Formula, Symmetry, Case, Method, Volume per atom [Å³ per atom], observed
Ba2CdS3, "Immm, orthorhombic", -, MACE-MPA-0 (machine-learned potential), 29.2, Ba2CdS3 (Pnma): volume = 27.77 Å³/atom (diffraction)
SrPt5, "P6/mmm, hexagonal", +1.2% isotropic strain within the (10-10) plane, PBEsol, 18.6, unstrained SrPt5 (P6/mmm): volume = 18.35 Å³/atom (diffraction)
YAl3N4, I-42m, -, PBEsol, 12.0, -
Cd2HgZnSe2S2, "Pmm2, orthorhombic", -, PBEsol, 25.0, -
Mg2HgZn3Te6, P3m1, -, r2SCAN, 31.4, -
Ir2PdZn3, "P4/mmm, tetragonal", -, PET-MAD-S 1.6 (machine-learned potential), 13.6, -
Al2O3, "R3m, rhombohedral", +1.2% isotropic strain within the (10-10) plane, PBEsol, 9.3, unstrained Al2O3 (R-3c): volume = 8.48 Å³/atom (diffraction)
Li2ThBr2I4, "C2/m, monoclinic", -, PET-MAD-S 1.6 (machine-learned potential), 42.2, -
4H-SnS2, "P63mc, hexagonal", -, rev-vdW-DF2, 23.2, -
SrZnO2, "R-3m, rhombohedral", -, r2SCAN, 18.8, SrZnO2 (Pnma): volume = 13.90 Å³/atom (diffraction)
CsWBr6, "R-3m, rhombohedral", +4.5% isotropic strain within the (0001) plane, mBEEF, 39.5, -
K2ScRuO6, "Fm-3m, cubic", -, LDA, 12.0, -
BaSO4, "I41/amd, tetragonal", -, PET-OMat-S (machine-learned potential), 16.8, "BaSO4 (Pnma): volume = 14.44 Å³/atom (293 K, diffraction)"
In2Al2NAs3, "P-4m2, tetragonal", -, PBEsol+D3(BJ)-ATM, 21.4, -
K2Bi2O5, "P1, triclinic", -, r2SCAN, 19.5, -
ordered CaI0.5Cl1.5, "Cm, monoclinic", -, rVV10, 31.4, -
wurtzite SiC, -, [0001] axis strained uniaxially by -3%, vdW-DF2, 10.9, unstrained SiC (P63mc): volume = 10.34 Å³/atom (diffraction)
Mn2OsC6As6, "P-31m, trigonal", -, HISS, 22.7, -
AlSi5Mo2Ru4, "I4/mmm, tetragonal", -, PET-OMAD-S (machine-learned potential), 12.8, -
Li3Zn, "Fm-3m, cubic", -, PBEsol, 15.9, -
TiGe, "P-6m2, hexagonal", -, PBEsol, 20.8, -
ordered PbSi0.25Ge0.75, "R3m, rhombohedral", -, HSEsol, 29.1, -
Ca3AgSn2, "P4/mmm, tetragonal", -, BEEF-vdW, 28.4, -
LaTiAu2Ga, "I-4m2, tetragonal", -, r2SCAN+SOC, 21.2, -
Ti2W3S4Se6, P3m1, -, r2SCAN+rVV10, 20.0, -
CuF3, "R-3c, rhombohedral", -, PET-OMAD-S (machine-learned potential), 11.9, -
Ba2Mg3Al, "R-3m, rhombohedral", -, LDA, 29.0, "Ba2Mg3Al (P63/mmc): volume = 29.41 Å³/atom (293 K, diffraction)"
ZnIn2O4, R3m, -, rVV10, 13.7, -
ordered In0.8Ga0.2Sb, "Imm2, orthorhombic", +1.2% isotropic strain within the (001) plane, PBEsol, 33.7, -
TiHf2, "Cmmm, orthorhombic", -, PBEsol, 19.8, -
SrZnPt2Sn, "I-4m2, tetragonal", -, LDA, 20.6, -
LuSF, P4/nmm, -, r2SCAN, 15.3, LuSF (R-3m): volume = 18.72 Å³/atom (diffraction)